Simulation summary

r²SCAN predicts that the (10-10) Fe₃Rh surface in P-6m2 has a surface energy per unit area of 1.91 J/m2.
r²SCAN gives Sc3Ni4Si4 in Immm a crystal density of 5.16 g/cm3, a formation energy with respect to competing phases of -1 meV atom⁻¹, a cohesive energy (E_coh) of 5.34 eV atom⁻¹ and a DOS at the Fermi level of 0.42 per eV per atom.
PBEsol+DMFT at 600 K with a fixed double counting gives ScFe₆Ga₆ in Immm a magnetic-ion PDOS normalized to the total DOS at the poorer DMFT gap edge (0 when the gap is absent or determined by a wide band) of 0.00 %.
r²SCAN gives TiFePd₆ in P4/mmm a modulus of rigidity (G) of 82 GPa and a Young's modulus (Y) of 214 GPa.
r²SCAN+rVV10 gives Ag3AsSe4 in Pmn21 a calculated band gap of 0.33 eV.
HSE06 gives BaLa2O4 in Pnma a magnetic moment of 0.00 μ_B/atom.
r²SCAN gives high-temperature monoclinic bismuth(III) phosphate a calculated band gap of 4.54 eV. Measurements on it find a band gap of 4.54 eV (powder, diffuse reflectance).
r²SCAN predicts that Si₂Se in Cmcm has a V/N of 23.6 Å³/atom.
r²SCAN+rVV10 predicts that the (010) C₄H₄N₂ surface in Pnnm has a surface energy per unit area of 0.14 J/m2.
r²SCAN+U gives MnF4 in I41/a a bulk modulus of 28 GPa.
r²SCAN predicts that Tl₂ZrSe₃ in P2₁/m has a formation energy per atom of -1.07 eV atom⁻¹.
r²SCAN predicts that the (110) Sc₃NiC₄ surface in Immm (spin-paired calculation) has a surface energy per unit area of 1.85 J/m2.
r²SCAN+rVV10 gives cadmium telluride a crystal density of 5.75 g/cm3, a formation energy with respect to competing phases of -287 meV atom⁻¹ and a cohesive energy (E_coh) of 2.43 eV atom⁻¹. Experiment gives it a density of 5.87 g/cm³ (zincblende) and a cohesive energy of 99 kcal/mol (ZnS type, atomization enthalpy at 298 K, thermochemical cycle).
G₀W₀@r²SCAN predicts that hafnium germanate in I4₁/a has a calculated minimum direct gap minus fundamental gap from G0W0, excluding exciton binding of 0.11 eV.
r²SCAN+DMFT at 600 K with a fixed double counting gives Mn₆C in Cmcm a magnetic-ion PDOS normalized to the total DOS at the poorer DMFT gap edge (0 when the gap is absent or determined by a wide band) of 0.00 % and a site-averaged persistent magnetic moment μ_Mn in DMFT of 1.89 Bohr magnetons.
the RPA on formation and cohesion (on r²SCAN's orbitals) gives CaAl₂Se₂S₂ in Cccm an atomisation energy per atom within the random phase approximation (RPA) of 4.16 eV atom⁻¹ and a formation energy from exact exchange plus RPA correlation (EXX+RPA) of -1.56 eV atom⁻¹.
G0W0 with spin-orbit coupling gives POBr2F in Pnma a calculated band gap of 7.64 eV.
HSE06 gives Cs₂CoF₅ in Cmmm a formation energy per atom of -2.65 eV atom⁻¹.
HSE06 gives Ba₄N₂HBr in R-3m a calculated band gap of 2.00 eV.
r²SCAN+U predicts that TmCrF₆ in Fm-3m has a bulk modulus of 103 GPa.
r²SCAN predicts that NaCuO in I4/mmm has a crystal density of 3.82 g/cm3, a formation energy with respect to competing phases of -50 meV atom⁻¹ and a cohesive energy (E_coh) of 3.71 eV atom⁻¹.
r²SCAN gives Fe13Ge2 in P-1 a magnetic moment of 2.23 μ_B/atom.
HSE06 predicts that AgBiSCl₂ in Cmcm has a calculated minimum direct band gap of 1.97 eV and a calculated band gap including spin-orbit coupling of 1.54 eV.
derived from the RPA on the spins' coupling (on r²SCAN+U's orbitals) gives BiNiO(AsO₄) in P-1 (remark: too small to rank the orders) a RPA energy of the ferromagnetic state relative to the most stable antiparallel order of 2.7 meV per magnetic atom.
r²SCAN gives YCr₂Si₂C in P4/mmm a formation energy per atom of -0.45 eV atom⁻¹.
r²SCANh predicts that Rh2O3(II)-type aluminium oxide has a calculated band gap of 7.58 eV. As measured, Al2O3 (phase not stated) has a band gap of 8.8 eV.
r²SCAN predicts that LaCu₄Ga in Cmmm has a V/N of 16.1 Å³/atom.
diffusion Monte Carlo on cohesion (with LDA's fixed nodes) gives MgB4 in Pnma an E_coh (DMC) of 5.25 eV atom⁻¹.
r²SCAN gives the (001) surface of MnIr5 in P2/m a vacuum work function of 5.32 eV.
r²SCAN+U predicts that Sr₂CrTaO₆ in Fm-3m has a μ0M of 0.00 T.
r²SCAN gives Mn3Pd7 in C2/m a max. atomic moment of 4.19 Bohr magnetons, a μ0M of 0.00 T, a Fermi-level spin polarization magnitude of 0.00 % and an E(lowest non-FM order) − E(FM) of -46 meV per magnetic atom.
r²SCAN+U predicts that nickel pyrovanadate in P2₁/c has a formation energy per atom of -1.99 eV atom⁻¹.